compound, symmetry, system, theory, remark, result, measured
tetragonal KFe10Ge4As, No. 83, -, r²SCAN, -, bulk modulus B 94 GPa, -
cubic La5Y3O12, No. 199, -, HSE, -, calculated minimum vertical gap between the valence and conduction bands 5.27 eV; density ρ 5.68 g/cm3, -
tetragonal MgNiGa5, No. 123, -, r²SCAN, -, magnetization M 0.00 μB/atom, -
monoclinic TiGeO4, No. 13, F interstitial, "r²SCAN, against HSE06's band edges", -, donor ionization energy 1.55 eV; defect acceptor level above the valence band edge 2.40 eV; depth of the defect's deepest level from the nearer band edge 1.55 eV, -
monoclinic Al3SbBr6, No. 4, Be replacing Al, "the study of a defect (r²SCAN+rVV10, against HSE06's band edges, with one trapped carrier's self-interaction removed)", -, ΔEf of the defect at midgap under optimal growth conditions for its formation 0.43 eV, -
ZrO2, C2/m, -, r²SCAN, -, bulk modulus B 171 GPa, "ZrO2 (P21/c): bulk modulus = 187 GPa (single crystal, average of single-crystal elastic constants from Brillouin scattering)"
Ba4Sr2C9, C2/m, -, r²SCAN+rVV10, -, G-modulus 26 GPa; Young's modulus (Y) 69 GPa, -
tetragonal Mg2CdF6, No. 136, (110)-oriented surface, r²SCAN, -, r2SCAN Ead(CO) -0.52 eV, -
monoclinic PbZnAlF7, No. 15, -, r²SCAN, -, bulk modulus B 79 GPa, -
rhombohedral Sc2Mg7, No. 160, -, r²SCAN, -, heat of formation -0.01 eV per atom, -
hexagonal Sr4Cd2As2Se3, No. 194, -, G0W0 from r²SCAN (with r²SCAN's spin-orbit coupling added), -, calculated lowest direct G₀W₀ quasiparticle gap including SOC 1.83 eV; calculated difference between the direct and fundamental band gaps (G0W0+SOC) 0.00 eV, -
rhombohedral CdAlSbSe, No. 160, -, r²SCAN+rVV10, -, bulk modulus B 55 GPa, -
Y2ScN3, P-3m1, -, r²SCAN, -, density ρ 5.41 g/cm3; energy relative to the most stable decomposition products 51 meV per atom; cohesive energy 6.42 eV per atom, -
tetragonal MnRu2Ga3, No. 129, -, r²SCAN, -, bulk modulus B 176 GPa, -
Zn15PtSn8O32, C2/m, -, r²SCANh, -, heat of formation -1.66 eV per atom, -
orthorhombic ZnHfSiO4F2, No. 33, -, r²SCAN, -, V/N 11.8 Å³/atom, -
tetragonal Mg2Pt2SbTe, No. 115, -, r²SCAN, -, magnetization M 0.00 μB/atom, -
cubic PbMg8Hf7F48, No. 225, -, r²SCAN, -, heat of formation -3.87 eV per atom, -
Y12RuTa3O28, P2, -, r²SCAN, -, max. atomic moment 1.57 μB; magnetization 0.00 T; energy by which FM order is favored over the best competing order -2 meV per magnetic atom, -
tetragonal Sr6MgFe2WO14, No. 85, "neutral vacant O site, O-rich growth conditions", r²SCAN, -, E_form 1.21 eV, -
orthorhombic LiMg2AlV4O8, No. 21, -, r²SCAN+U, -, heat of formation -2.57 eV per atom, -
orthorhombic Ag2ZnSnTe2S2, No. 42, (113)-oriented surface, r²SCAN+rVV10, -, E_surf 0.43 J/m², -
Sc3MoO6, R-3, -, r²SCAN+U, -, magnetization M 0.00 μB/atom, -
orthorhombic Li3CuCl4, No. 31, -, r²SCAN, -, V/N 20.1 Å³/atom, -
In2BiP, I-42d, (001) surface, r²SCAN+rVV10, -, E_surf 0.69 J/m², -
Ca7HgO8, Fm-3m, -, r²SCAN, -, density ρ 4.57 g/cm3; energy relative to the most stable decomposition products 34 meV per atom; cohesive energy 5.22 eV per atom, -
monoclinic SiAsS, No. 10, -, HSE06+D3, -, V/N 22.4 Å³/atom, -
monoclinic Pb4La2O7, No. 12, -, r²SCAN, -, density ρ 7.59 g/cm3; energy relative to the most stable decomposition products 19 meV per atom; cohesive energy 5.19 eV per atom, -
orthorhombic Sc3SiB4, No. 47, -, r²SCAN, -, heat of formation -0.78 eV per atom, -
trigonal Pb2Zr9N8, No. 164, -, r²SCAN, -, V/N 14.7 Å³/atom, -
LaInTi2Sb2O12, P2/c, -, G0W0 with the Bethe-Salpeter equation (from r²SCAN), -, lowest direct exciton energy (G0W0+BSE) 4.43 eV; calculated electron–hole binding energy counted in the optical gap E_opt 0.62 eV, -
orthorhombic NaNi2AlO6, No. 63, "(001)-oriented surface, spin polarization neglected", r²SCAN+U+rVV10, may be polar, E_surf 1.18 J/m², -